With WC, we obtain for α-SnS (Pnma) (+3% biaxial strain in the (001) plane) a theoretical smallest direct gap of 1.207 eV. As measured, unstrained SnS (alpha-SnS, orthorhombic Pnma) has a smallest direct gap of 1.39 eV (single crystal, 27 K, spectroscopic ellipsometry). With DFT-HSE06, we obtain for Ga3Al2AsSb4 (Imm2) (-1.5% [010] uniaxial strain) a theoretical smallest direct gap of 0.964 eV, an energy relative to the unstrained cell of 1.860 meV/atom and a uniaxial stress, positive in tension of -1.440 GPa. With HSE06+D3(BJ), we obtain for Tl2O2ClI (Pmm2) (+3.6% biaxial strain in (001), no Poisson relaxation) a theoretical smallest direct gap of 0.850 eV, an energy relative to the unstrained cell of 23.47 meV/atom and a mean in-plane stress, positive in tension of 4.544 GPa. With r2SCANh, we obtain for InAlB2P4 (Pmm2) a theoretical smallest direct gap of 1.209 eV. Calculations on wolframite-type ScNbO4 (P2/c) (-1% uniaxial strain along [001]) with HISS yield a theoretical smallest direct gap of 6.171 eV, an energy relative to the unstrained cell of 0.861 meV/atom and a uniaxial stress, positive in tension of -2.402 GPa. Measurements on unstrained ScNbO4 (monoclinic wolframite-type, P2/c) find a band gap of 4.8 eV (powder, UV-vis diffuse reflectance). Calculations on tetragonal GeS2 (I-42d) (on the lattice of SiS2) with DFT (LDA) yield a theoretical smallest direct gap of 2.595 eV. With DFT-PBEsol, we obtain for MgGa2HfO6 (R3) a theoretical smallest direct gap of 3.655 eV. Calculations on Sr2MgS3 (P-3m1) with DFT-PBEsol yield a theoretical smallest direct gap of 3.054 eV. With PBE0, we obtain for ScSH (P-6m2) a theoretical smallest direct gap of 2.396 eV. Calculations on GeBiTe3 (R-3) with HSE06+D3(BJ) yield a theoretical smallest direct gap of 0.645 eV, a hole mass (harmonic mean over directions) of 0.219 m_e, a shear modulus (Hill average) of 19.87 GPa, a Young's modulus (Hill average) of 49.43 GPa, an elastic constant C11 of 72.12 GPa and an elastic constant C12 of 19.16 GPa. Calculations on InGa5Se5S (Cm) (under 2 GPa pressure) with r2SCAN+D4 yield a theoretical smallest direct gap of 1.398 eV. Calculations on cubic barium fluoride (Fm-3m) (+1.6% biaxial strain in (110), no Poisson relaxation) with GW (G0W0@r2SCAN) yield a theoretical smallest direct gap of 9.806 eV. Experiment gives unstrained BaF2 (fluorite, Fm-3m) a smallest direct gap of 11.0 eV (single crystal, Γ15-Γ1 interband transition, above exciton peak, reflection spectra). With DFT-HSE06, we obtain for RbNaZnS2 (C2/c) (in the unit cell of CsNaZnS2) a theoretical smallest direct gap of 3.196 eV. Calculations on Na2HgSiS3Se (Cm) with PBEsol+D3 yield a theoretical smallest direct gap of 1.820 eV. Calculations on hafnium tungstate (P-3m1) (+0.8% biaxial strain parallel to (0001)) with r2SCAN+D3(BJ)-ATM+SOC yield a theoretical smallest direct gap of 4.116 eV. Calculations on TiSnPtSe6 (P312) (under 1.5 GPa pressure) with r2SCAN+rVV10+SOC (remark: doubtful: the gap is so narrow that the bands may be crossed or inverted) yield a theoretical smallest direct gap of 0.244 eV.